DFT results

| Crystal | Space group | Case | experiment | Theory | Remark | Result |
|---|---|---|---|---|---|---|
| AlVO4 | F-43m, No. 216 | - | - | DFT (LDA) | without LO-TO splitting | highest optical phonon frequency at Γ 1044 1/cm |
| SrVO2 | C2/m, No. 12 | - | - | DFT (r2SCAN) | - | enthalpy of formation -2.54 eV atom⁻¹ |
| beta-cristobalite SiO2 | I-42d | -1% uniaxial strain along [110] | unstrained SiO2 (P3221): volume = 12.55 Å³/atom (diffraction) | DFT (r2SCAN) | - | volume 14.9 A^3/atom |
| BaCuSiGe2 | I4mm, No. 107 | - | - | DFT (PBEsol) | - | enthalpy of formation -0.40 eV atom⁻¹ |
| YNiP2 | I-4m2, No. 119 | - | - | DFT (PBEsol) | - | bulk modulus B0 134 GPa |
| TiPSe | Immm, No. 71 | - | - | hybrid DFT (HSE06) | - | enthalpy of formation -1.07 eV atom⁻¹ |
| MgZnPb2Br8 | C2/m, No. 12 | - | - | OFR2 | - | electron effective mass 0.60 m0 |
| Cu2MnSnSSe3 | Cm | - | - | DFT (r2SCAN) | - | DOS within ~0.2 eV of EF 0.035 states/eV per atom; spin polarization ratio near the Fermi energy 61.85 %; highest spin magnetic moment among all atomic sites 4.327 μB |
| SrLuPt2Ga2 | P-3m1, No. 164 | - | - | DFT (PBEsol) | - | theoretical bandgap energy 0.00 eV |
| MgZrNi2 | Amm2, No. 38 | - | - | revTPSS | doubtful: it includes the strain energy of another functional's geometry | enthalpy of formation -0.21 eV atom⁻¹ |
| PtAu | Pm-3m, No. 221 | - | - | DFT (r2SCAN) | - | DOS within ~0.2 eV of EF 0.748 states/eV per atom; Fermi velocity averaged over the Fermi surface 4.932 10⁵ m/s |
| TaCo2B2 | I4/mmm, No. 139 | (110)-plane biaxial strain: -2.25% | - | HSE03 | without LO-TO splitting | highest optical phonon frequency at Γ 724 1/cm |
| Mg2ZnO3 | Immm, No. 71 | - | - | DFT (LDA) | - | enthalpy of formation -2.25 eV atom⁻¹ |
| BeS | P-3m1, No. 164 | - | - | optB86b-vdW | - | energy relative to wurtzite 126.3 meV per atom |
| CaCuAl | P-62m, No. 189 | - | - | DFT (r2SCAN) | - | lattice parameter along the a axis 7.023 angstrom; lattice parameter c 4.164 angstrom; density ρ 3.658 g/cc; ⟨dNN⟩ 2.760 angstrom; d_min(Cu–any atom) 2.633 angstrom |
| CdCN2 | I-42d, No. 122 | fixed ZnCN2 cell | - | DFT (LDA) | doubtful: a control may not isolate what it is meant to, or may not be quite as described | theoretical bandgap energy 2.42 eV |